DFT results

compound, symmetry, system, experiment, method, remark, result
GaAl3As2PSb, No. 6, -1% (001) biaxial strain, -, PET-OMAD-S (machine-learned potential), -, E(ε) − E(0) 1.999 meV/atom; average in-plane stress (tensile positive) -1.377 GPa
Rb2Mg2PSb, No. 99, -, -, GW (G0W0@HSE06), -, "theoretical direct gap Eg,dir 2.378 eV"
YAgSe2, P-421m, -, -, LDA, -, volume 23 Å3/atom
lead titanium tin oxide (PbTi2SnO6), No. 38, "under biaxial strain of +3.6% in the (001) plane, other dimensions fixed", -, HSE06, -, theoretical bandgap 2.6 eV
cesium rubidium gold bromide (CsRbAuBr), No. 216, -, -, OFR2, -, enthalpy of formation -1.1 eV/atom
Cs3RbMg4Bi4, I4mm, -, -, HSE06, -, maximum phonon frequency at Γ (simulation cell) 241.6 cm-1; mixing energy relative to CsMgBi and RbMgBi in the P4/nmm structure 1.528 meV/atom
chromium copper telluride (CrCuTe4), No. 10, -, -, optPBE-vdW, -, enthalpy of formation -0.1 eV/atom
Na4H2O2BrCl, Pm, -, -, EV93, -, mean high-frequency relative permittivity 2.408; long-wavelength index of refraction (isotropic average) 1.552
Pb2CuO2F2, No. 139, cell parameters taken from Ba2CuO2F2, -, r2SCAN, without LO-TO splitting, ω_max(Γ) 549 cm-1
Ir2PdAl3 intermetallic, No. 123, cell parameters taken from Ir2PdGa3, -, HSE06, -, D(E) averaged from about 0.2 eV below to about 0.2 eV above EF 0.148 states/eV per atom
hafnium indium nitride (Hf3InN4), No. 221, -, -, BLYP, -, D(E) averaged from about 0.4 eV below to about 0.4 eV above EF 0.268 states/eV per atom
VCr2SiC4, No. 156, -, -, MACE-MPA-0 (machine-learned potential), without LO-TO splitting, ω_max(Γ) 633 cm-1
indium gallium nitride (In2GaN3), No. 36, -, -, PBEsol, without LO-TO splitting, ω_max(Γ) 638 cm-1
Ba2LuPO6, No. 225, +0.8% (001) biaxial strain, -, HISS+SOC, -, theoretical bandgap 7.1 eV
chromium tetraboride, No. 71, "ε_[100] = +1.6%, uniaxial", unstrained CrB4 (Immm): volume 7.45 Å³/atom (diffraction), PBEsol, -, volume 7 Å3/atom
cubic potassium tantalate, -, "under biaxial strain of +1.5% in the (110) plane, other dimensions fixed", "unstrained KTaO3 (Pm-3m): smallest direct gap 4.15 eV (295 K, spectroscopic ellipsometry)", TASK, -, "theoretical direct gap Eg,dir 3.679 eV"
K2NiF4-type Rb2ZnF4, I4/mmm, -, "a = 4.104, c = 13.28 Å (K2NiF4 type)", r2SCAN, -, calculated density 4.440 g/cc; mean distance to the closest neighbouring atom 2.260 Å; lattice parameter a 4.133 Å; unit-cell parameter c 13.68 Å; average distance from the Rb site to its 9 nearest neighbors 2.892 Å
silver cadmium indium sulfide (AgCd2InS4), No. 121, -, -, PBEsol, -, "theoretical direct gap Eg,dir 0.575 eV"
antiperovskite Li3TeH, -, -, -, r2SCAN, -, volume 15 Å3/atom
titanium tin platinum selenide (TiSnPtSe6), No. 149, at a pressure of 6 GPa, -, optB88-vdW, -, volume 22 Å3/atom
CaGa2S3Se, No. 1, -, -, PBEsol, -, theoretical bandgap 2.7 eV
strontium platinum phosphide (SrPtP), No. 187, -, -, r2SCAN, -, enthalpy of formation -1.2 eV/atom
A15 Nb3Si, -, "ε_[110] = +0.5%, uniaxial", unstrained Nb3Si (Pm-3m): volume 18.79 Å³/atom (diffraction), LDA, -, volume 16 Å3/atom
ZnSnSSe, No. 10, -, -, PBEsol, -, bulk modulus 70 GPa
Hf2N, Pnnm, -, -, PBEsol, -, D(E) averaged from about 0.2 eV below to about 0.2 eV above EF 0.427 states/eV per atom; direction-averaged ωp 3.950 eV; mean ρ0 × λ over crystal directions 15.31 10⁻¹⁶ Ω m²
FeMg2 intermetallic, No. 63, -, -, PBEsol, -, volume 17 Å3/atom
L10 VIr, -, applied [110]–[001] shear of +5.4%, -, r2SCAN, without LO-TO splitting, ω_max(Γ) 257 cm-1
barium yttrium oxide (Ba3Y4O9), No. 146, -, -, MACE-MPA-0 (machine-learned potential), -, enthalpy of formation -3.3 eV/atom
CaCu2SiS4, No. 121, -, -, LDA, -, elastic stiffness constant C13 69.40 GPa; elastic stiffness constant C33 66.78 GPa; elastic stiffness constant C44 22.36 GPa; Hill-averaged Poisson ratio 0.401; longitudinal sound speed in the polycrystalline material 5.193 km s⁻¹; shear sound speed (polycrystalline) 2.114 km s⁻¹
LiNbO3-type ZnTiO3, R3c, -, -, rigid-ion Morse (force field), -, volume 10 Å3/atom
Sc6AlFeO2, Fm-3m, -, -, rev-vdW-DF2, -, magnetization M 0.2 Bohr magnetons per atom
Al4Pt2GaSi, P-6m2, -, -, HSE06, -, volume 16 Å3/atom